(010) TiIrO4 surface (P2_1/c), film thickness 9.2 Å by PBEsol -> computed band gap 0.00 eV
Hf3ZrO8 (I-42m) by PBE+D3(BJ) -> atomic volume 11.2 Å³ per atom
WMoS2O2 (Cmmm) by PET-MAD-S 1.6 (machine-learned potential) -> atomic volume 14.4 Å³ per atom
NbN (Amm2), at a (10-10) biaxial strain of -1.2% by r2SCAN -> DOS within ~0.4 eV of EF 0.102 states/eV per atom
(10-10) 4H-Ge surface (P6_3/mmc), 6.9-Å-thick slab passivated with hydrogen by r2SCAN+D3(BJ) -> E_vac − E_VBM 4.63 eV
(010) HgP4 surface (P2_1/c), film thickness 7.8 Å by HSE06@PBE -> computed band gap 1.04 eV
TiTaSi4 (P2/c), (001) surface, 4.1 Å film by PBEsol -> work function Φ 3.84 eV
(111) fcc Ti surface, film thickness 14.2 Å by PBEsol (remark: doubtful: it includes the strain energy of another functional's geometry) -> E_surf 1.99 J m-2; vs observed: Ti (phase not stated): mean surface energy 1.69 J/m² (at the melting point)
(010) VGeSn surface (Fdd2), film thickness 4.5 Å by PBE -> magnetic moment per atom 0.00 Bohr magnetons per atom
GaAl2N3 (Cmc2_1) by PBEsol -> computed band gap 3.29 eV; vs observed: GaAl2N3 (alloy, P63mc): band gap 4.87 eV (film, optical transmittance and reflectance)
Cd5ZnSSe5 (Pm) by PBE -> computed largest energy gap near the Fermi level 0.514 eV, computed electronic gap between occupied and empty levels 0.514 eV
Nb2MoN3 (Cmcm), V_Nb (q = 0), calculated in a cell of 36 atoms by r2SCAN -> average nearest-neighbor outward relaxation at the defect site 0.102 Å, max. displacement of host atoms 0.112 Å
1T-HfS2, two-dimensional structure, 1 ML by GLLB-SC -> harmonic mean of the directional hole effective masses 0.299 mₑ
ZrGeSi4N8 (F-43m) by PBEsol -> aggregate compressional wave velocity VP 9.493 km s⁻¹, polycrystalline transverse sound velocity 5.269 km s⁻¹, Debye temperature (elastic) 826.9 K
rutile-type SiO2, Sb_Si, 1 of 8 replaced by PBE -> cell length a 4.356 Å, unit cell dimension c 2.777 Å, average distance from the dopant site to its 6 nearest neighbors 2.052 Å, per-atom volume change ΔV/V0 9.102 %
Hf4C3N (R-3m), V_N (q = 0), calculated in a cell of 32 atoms by r2SCAN+SOC -> DOS within ~0.4 eV of EF 0.167 states/eV per atom